{"formula": "Sn3Cu", "sg": "No. 194", "xc": "DFT (PBEsol)", "ρ_calc [g/cc]": 7.366, "mean nearest-neighbor separation [Å]": 2.722, "unit cell dimension a [Å]": 7.480, "c-axis length [Å]": 3.904, "Sn-site bond length averaged over the 12 nearest neighbours [Å]": 3.314}
{"formula": "BiBa4Sb", "sg": "No. 63", "xc": "DFT (PBE)", "ρ_calc [g/cc]": 5.355, "mean nearest-neighbor separation [Å]": 3.607, "unit cell dimension a [Å]": 7.547, "cell length b [Å]": 19.16, "c-axis length [Å]": 7.549}
{"formula": "YTaS4", "sg": "P-4m2", "xc": "DFT (PBEsol)", "ρ_calc [g/cc]": 5.413, "mean nearest-neighbor separation [Å]": 2.544, "unit cell dimension a [Å]": 4.329, "c-axis length [Å]": 6.517, "avg. 1NN shell distance (S site) [Å]": 2.830}
{"formula": "Al4SbAs3", "sg": "No. 215", "case": "(001) in-plane biaxial strain of +2.25%", "xc": "DFT (PBEsol)", "ρ_calc [g/cc]": 3.782, "mean nearest-neighbor separation [Å]": 2.517, "minimum first-shell distance around As [Å]": 2.501, "maximum distance from As to its first-shell neighbors [Å]": 2.504, "perpendicular strain ε⊥ along the (001) normal [%]": -2.347}
{"formula": "A-type Y2O3", "sg": "P-3m1", "measured": "Y2O3 (cubic, Ia-3): density = 5.03 g/cm³ (theoretical density)", "xc": "DFT (PBEsol)", "ρ_calc [g/cc]": 5.659, "mean nearest-neighbor separation [Å]": 2.257, "unit cell dimension a [Å]": 3.637, "c-axis length [Å]": 5.785, "minimum nearest-neighbour distance for Y [Å]": 2.185}
{"formula": "PbGeF8", "sg": "No. 12", "xc": "PBE+D3(BJ)", "ρ_calc [g/cc]": 5.178, "mean nearest-neighbor separation [Å]": 1.904, "cell length b [Å]": 4.158, "c-axis length [Å]": 8.180, "cell angle beta (conventional cell) [degrees]": 116.8, "Pb-site bond length averaged over the 6 nearest neighbours [Å]": 2.095}
{"formula": "Cr2YRbO6", "sg": "No. 123", "xc": "DFT (PBE)", "ρ_calc [g/cc]": 5.516, "mean nearest-neighbor separation [Å]": 2.055, "unit cell dimension a [Å]": 3.896, "c-axis length [Å]": 7.424, "Cr-site bond length averaged over the 6 nearest neighbours [Å]": 1.929}
{"formula": "Sn5S2Se3", "sg": "No. 12", "xc": "r2SCAN meta-GGA", "ρ_calc [g/cc]": 5.686, "mean nearest-neighbor separation [Å]": 2.933, "unit cell dimension a [Å]": 13.92, "cell length b [Å]": 4.201, "c-axis length [Å]": 10.26, "cell angle beta (conventional cell) [degrees]": 119.4}
{"formula": "Al2V3N", "sg": "No. 213", "case": "(001) in-plane biaxial strain of +3%", "xc": "r2SCAN meta-GGA", "ρ_calc [g/cc]": 4.917, "mean nearest-neighbor separation [Å]": 2.207, "minimum first-shell distance around Al [Å]": 2.473, "maximum distance from Al to its first-shell neighbors [Å]": 2.901, "perpendicular strain ε⊥ along the (001) normal [%]": -1.893}
{"formula": "Hg2AsF", "sg": "No. 160", "xc": "DFT (PBE)", "ρ_calc [g/cc]": 7.675, "mean nearest-neighbor separation [Å]": 2.547, "unit cell dimension a [Å]": 4.469, "c-axis length [Å]": 18.58, "As-site bond length averaged over the 4 nearest neighbours [Å]": 2.592}
{"formula": "AlTiBi2O6", "sg": "No. 146", "xc": "DFT (PBEsol)", "ρ_calc [g/cc]": 8.427, "mean nearest-neighbor separation [Å]": 2.006, "unit cell dimension a [Å]": 5.516, "c-axis length [Å]": 13.21, "Ti-site bond length averaged over the 6 nearest neighbours [Å]": 2.018}
{"formula": "rock-salt ZrN", "measured": "density = 7.349 g/cm³ (NaCl type, X-ray density), a = 4.575 Å", "xc": "DFT (PBEsol)", "ρ_calc [g/cc]": 7.399, "mean nearest-neighbor separation [Å]": 2.277, "unit cell dimension a [Å]": 4.554, "Zr-site bond length averaged over the 6 nearest neighbours [Å]": 2.277}
{"formula": "GeSnO3", "sg": "Amm2", "xc": "DFT (PBE)", "ρ_calc [g/cc]": 5.720, "mean nearest-neighbor separation [Å]": 1.985, "unit cell dimension a [Å]": 4.015, "cell length b [Å]": 5.830, "c-axis length [Å]": 5.936, "Ge-site bond length averaged over the 5 nearest neighbours [Å]": 2.346}
{"formula": "Ge", "sg": "I4/mmm", "measured": "Ge (fcc, Fd-3m): density = 5.32 g/cm³ (293 K)", "xc": "DFT (PBEsol)", "ρ_calc [g/cc]": 6.534, "mean nearest-neighbor separation [Å]": 2.905, "unit cell dimension a [Å]": 3.565, "c-axis length [Å]": 2.905, "Ge-site bond length averaged over the 14 nearest neighbours [Å]": 3.096}
{"formula": "Mg4Te3Se", "sg": "No. 215", "xc": "DFT (PBE)", "ρ_calc [g/cc]": 3.579, "mean nearest-neighbor separation [Å]": 2.701, "unit cell dimension a [Å]": 6.377, "Mg-site bond length averaged over the 4 nearest neighbours [Å]": 2.763}
{"formula": "Fe2BiScO6", "sg": "No. 146", "xc": "DFT (PBEsol)", "ρ_calc [g/cc]": 6.735, "mean nearest-neighbor separation [Å]": 1.996, "unit cell dimension a [Å]": 5.353, "c-axis length [Å]": 13.76, "Sc-site bond length averaged over the 6 nearest neighbours [Å]": 2.133}
{"formula": "RuO2", "sg": "No. 136", "measured": "density = 7.05 g/cm³ (tetragonal, 298 K), a = 4.493, c = 3.103 Å (time-of-flight powder neutron diffraction)", "xc": "DFT (PBE)", "ρ_calc [g/cc]": 6.951, "mean nearest-neighbor separation [Å]": 1.953, "unit cell dimension a [Å]": 4.518, "c-axis length [Å]": 3.115, "Ru-site bond length averaged over the 6 nearest neighbours [Å]": 1.979}
{"formula": "Al5P2As3", "sg": "R3m", "xc": "DFT (PBEsol)", "ρ_calc [g/cc]": 3.196, "mean nearest-neighbor separation [Å]": 2.404, "unit cell dimension a [Å]": 3.957, "c-axis length [Å]": 48.47, "Al-site bond length averaged over the 4 nearest neighbours [Å]": 2.424}
{"formula": "half-Heusler ScPtSb", "sg": "F-43m", "measured": "a = 6.312 Å (powder)", "xc": "DFT (PBEsol)", "ρ_calc [g/cc]": 9.553, "mean nearest-neighbor separation [Å]": 2.733, "unit cell dimension a [Å]": 6.313, "Sc-site bond length averaged over the 4 nearest neighbours [Å]": 2.733}
{"formula": "AlIn4As3Sb2", "sg": "No. 8", "xc": "DFT (PBEsol)", "ρ_calc [g/cc]": 5.392, "mean nearest-neighbor separation [Å]": 2.608, "unit cell dimension a [Å]": 22.75, "cell length b [Å]": 4.364, "c-axis length [Å]": 6.148, "cell angle beta (conventional cell) [degrees]": 105.6}
{"formula": "MnInO3", "sg": "No. 194", "xc": "DFT (PBE)", "ρ_calc [g/cc]": 6.006, "mean nearest-neighbor separation [Å]": 2.004, "unit cell dimension a [Å]": 3.424, "c-axis length [Å]": 11.86, "Mn-site bond length averaged over the 5 nearest neighbours [Å]": 1.961}
{"formula": "SnRhHf", "sg": "No. 189", "measured": "a = 7.318, c = 3.577 Å (Fe2P type)", "xc": "r2SCAN meta-GGA", "ρ_calc [g/cc]": 11.75, "mean nearest-neighbor separation [Å]": 2.720, "unit cell dimension a [Å]": 6.806, "c-axis length [Å]": 4.229, "Sn-site bond length averaged over the 9 nearest neighbours [Å]": 2.812}
{"formula": "InBaP", "sg": "No. 109", "xc": "DFT (PBEsol)", "ρ_calc [g/cc]": 5.380, "mean nearest-neighbor separation [Å]": 2.838, "unit cell dimension a [Å]": 4.813, "c-axis length [Å]": 15.09, "P-site bond length averaged over the 3 nearest neighbours [Å]": 2.650}
{"formula": "MgPbSSe", "sg": "No. 123", "xc": "DFT (PBE)", "ρ_calc [g/cc]": 5.737, "mean nearest-neighbor separation [Å]": 2.868, "unit cell dimension a [Å]": 4.158, "c-axis length [Å]": 5.736, "Mg-site bond length averaged over the 6 nearest neighbours [Å]": 2.916}